Calculated properties

Within PBEsol, Ba10P5ClBr4 (R-3m, rhombohedral) is found to have a mean atomic volume of 35.6 Å3/atom.
Ti2Ru4IrAl3 (P4mm, tetragonal) (-1.6% isotropic strain within the (001) plane) was studied in SevenNet-0 (machine-learned potential), where its mean atomic volume equals 13.9 Å3/atom.
Within PET-MAD-S 1.6 (machine-learned potential), LaPd3B (Pm-3m, cubic) is found to have a mean atomic volume of 16.9 Å3/atom. Measurements on LaPd3B (Pm-3m) find a volume of 15.13 Å³/atom (diffraction).
stannite Cu2CdSnS4 (I-42m) was studied in PBE, where its mean atomic volume equals 21.9 Å3/atom.
InBN2 (P-6m2) was studied in r²SCAN, where its mean atomic volume equals 11.7 Å3/atom.
Within PET-OMat-S (machine-learned potential), TiVO4 (Cmmm, orthorhombic) (+1% isotropic strain within the (010) plane) is found to have a mean atomic volume of 10.7 Å3/atom.
MgSnN2 (R3m, rhombohedral) was studied in PBE, where its mean atomic volume equals 14.5 Å3/atom.
LiAl3 (P6_3/mmc, hexagonal) was studied in PBE, where its mean atomic volume equals 16.4 Å3/atom.
Cs2ClBr (P4/mmm, tetragonal) was studied in PBE+D3(BJ), where its mean atomic volume equals 37.6 Å3/atom.
Within EAM (force field), TaWAl (P-6m2, hexagonal) is found to have a mean atomic volume of 17.4 Å3/atom.
Ga3PO7 (R3m, rhombohedral) was studied in PBEsol, where its mean atomic volume equals 11.1 Å3/atom. Measurements on Ga3PO7 (R3m) find a volume of 11.06 Å³/atom (293 K, diffraction).
LaNiIn2 (Cmmm, orthorhombic) was studied in MACE-MPA-0 (machine-learned potential), where its mean atomic volume equals 24.2 Å3/atom.